- BaSe2Mo2O11 (Cmc21), +0.75% biaxial strain in the (010) plane: PET-MAD-S 1.6 (machine-learned potential) cell volume per atom 15.5 Å3/atom
- CsInSe3 (Cc): HSE cell volume per atom 38.0 Å3/atom
- ordered In0.5Al0.5N (Pmc2_1, orthorhombic): r²SCAN cell volume per atom 12.8 Å3/atom
- CdFe2O4 (Imma): SevenNet-l3i5 (machine-learned potential) cell volume per atom 12.3 Å3/atom
- lanthanum ferrite (R-3c, rhombohedral): GAM (remark: doubtful) cell volume per atom 12.8 Å3/atom [lab value: LaFeO3 (Pnma): volume 12.10 Å³/atom (50 K, diffraction)]
- La2PdGa3 (Fmmm, orthorhombic): GGA-PBEsol cell volume per atom 22.4 Å3/atom
- Rb2LaSbTe3S (Pm, monoclinic): HSE cell volume per atom 37.6 Å3/atom
- platinum(II) oxide (P6_3mc, hexagonal): GGA-PBEsol cell volume per atom 12.0 Å3/atom [lab value: PtO (P42/mmc): volume 12.34 Å³/atom (diffraction)]
- ordered AgCd0.5Zn1.5GaS4 (P1, triclinic), +1.5% uniaxial strain along [010]: SevenNet-0 (machine-learned potential) cell volume per atom 22.0 Å3/atom
- ordered Mg0.5Cd0.25Zn0.25O (Cmmm, orthorhombic): r²SCAN cell volume per atom 10.5 Å3/atom
- Ti7Bi (I4/mmm, tetragonal), -1.5% biaxial strain in the (110) plane: MACE-MPA-0 (machine-learned potential) cell volume per atom 17.6 Å3/atom
- LaF2I (R-3m), +1.5% biaxial strain in the (0001) plane: HSE06+D3 cell volume per atom 22.7 Å3/atom
- Tl2SbBi (R3m, rhombohedral): r²SCAN cell volume per atom 39.3 Å3/atom
- FeNiAs (P-62m): WC (remark: not the ground state) cell volume per atom 12.1 Å3/atom
- MnAu2Ga (Fm-3m, cubic): OFR2 cell volume per atom 15.9 Å3/atom
- ordered Sr0.5Ca0.5Ni2F6 (C2/m, monoclinic), -1% biaxial strain in the (001) plane: r²SCAN cell volume per atom 13.1 Å3/atom